| compound | symmetry | case | method | remark | result | experiment |
|---|---|---|---|---|---|---|
| BeZn4Se2Te3 | Cm | at 2 GPa | PBEsol | - | calculated electronic band gap 1.3 eV | - |
| Ba2 Rh1 Ru1 Si2 | #115 | - | PET-MAD-S 1.6 (machine-learned potential) | - | C<sub>44</sub> 16.60 GPa; Voigt-Reuss-Hill Poisson ratio ν<sub>VRH</sub> 0.217; longitudinal sound speed in the polycrystalline material 3.861 km s⁻¹; S-wave velocity of the polycrystalline material 2.321 km s⁻¹; elastic-constant Debye temperature T<sub>D</sub> 259.0 K | - |
| MgGa2PbN4 | Pmm2 | - | HSE12 | - | calculated minimum direct energy gap 1.396 eV | - |
| frankdicksonite (BaF<sub>2</sub>) | - | started as C2/m | r²SCAN | without LO-TO splitting | highest phonon wavenumber at q = 0 (without LO–TO splitting) 243 cm⁻¹ | highest zone-centre phonon 240.9 cm⁻¹ (fluorite, single crystal, 300 K, Raman spectroscopy) |
| Cs1 S2 V1 | #15 | - | PBEsol | - | formation energy from the elements -1.2 eV atom⁻¹ | - |
| Ti8Mo2NiPt | I4/mmm | - | PBEsol+DMFT | - | long-time d-shell moment in the paramagnet (maximum over sites) 0.194 μ_B; maximum equal-time d-shell moment 1.761 μ_B; quasiparticle mass renormalization 1.194 | - |
| α-Zr | P63/mmc | - | sX-LDA | - | calculated electronic band gap 0.0 eV | band gap 0 eV (hexagonal, a metal, no gap) |
| Ti2SnN | R-3m | - | r²SCAN | - | unit-cell edge length a 3.170 Å; unit-cell parameter c 20.24 Å; theoretical density 6.464 g/cm³; ⟨d<sub>NN</sub>⟩ 2.317 Å | - |
| Ge1 O4 Ti1 | #18 | - | PET-OMat-S (machine-learned potential) | - | orientation-averaged phonon thermal conductivity at 300 K 7.226 W/mK; directionally averaged lattice thermal conductivity at 300 K without isotope scattering 7.294 W/mK | - |
| Br4 Cl1 I1 Sc2 | #8 | - | LDA | without LO-TO splitting | highest phonon wavenumber at q = 0 (without LO–TO splitting) 321 cm⁻¹ | - |
| Ag1 H6 Ir1 K1 Na1 | #216 | - | r2SCAN+D3(BJ) | - | average volume per atom 11 Å³ per atom | - |
| orthorhombic ZrMo<sub>2</sub>O<sub>8</sub> | - | -0.8% biaxial strain in the (001) plane | B1WC | - | calculated electronic band gap 4.5 eV | - |
| Au2 In1 Pd1 | #119 | - | PBEsol | - | C<sub>33</sub> 176.3 GPa; C<sub>44</sub> 37.32 GPa; ħω_p (directional average) 7.151 eV; intraband plasma energy for polarisation parallel to the basal plane 6.524 eV; unscreened plasma frequency along c 8.263 eV; mean ρ<sub>0</sub> × λ over crystal directions 9.400 10⁻¹⁶ Ω m² | - |
| Ga5 Zn1 Zr2 | #65 | - | r²SCAN | - | average volume per atom 17 Å³ per atom | - |
| O6 Ru1 Sr1 Te1 | #149 | at 20 GPa | vdW-DF2 | - | largest local spin magnetic moment μ<sub>spin</sub> 1.437 μ_B | - |
| Pb4 Se3 Te1 | #44 | - | HSE06 | - | calculated minimum direct energy gap 1.385 eV | - |
| Li5In4 | P-3m1 | - | r²SCAN | - | average volume per atom 19 Å³ per atom | - |
| Hg1 S3 Te1 Zn3 | #160 | -0.8% uniaxial strain along [1-100] | PBEsol | - | average volume per atom 22 Å³ per atom | - |
| paramontroseite VO2 | Pnma | - | PET-OMat-S (machine-learned potential) | doubtful: it relaxed to a cell whose proportions differ from the given one's by over 8% | average volume per atom 11 Å³ per atom | volume 11.21 Å³/atom (diffraction) |
| Cs1 Zn2 | #74 | - | r²SCAN | - | theoretical density 3.834 g/cm³; ⟨d<sub>NN</sub>⟩ 2.882 Å; unit-cell edge length a 4.717 Å; lattice parameter b 8.638 Å; unit-cell parameter c 11.21 Å; mean distance between the zinc site and the 4 closest atoms 2.699 Å | - |
| L12 VPd<sub>3</sub> | - | - | HSE06 | - | magnetic moment 0.5 μB per atom | - |
| PdCuO2 | R-3m | - | r²SCAN | - | average volume per atom 11 Å³ per atom | - |
| O2 Te1 Y2 | #139 | -0.8% biaxial strain in the (110) plane | PET-OMAD-S (machine-learned potential) | - | energy difference ΔE with respect to the unstrained lattice 1.414 meV/atom; average in-plane stress (tensile positive) -1.670 GPa | - |
| Al2 B1 P3 | #156 | +1% uniaxial strain along [0001] | PBEsol | - | average volume per atom 18 Å³ per atom | - |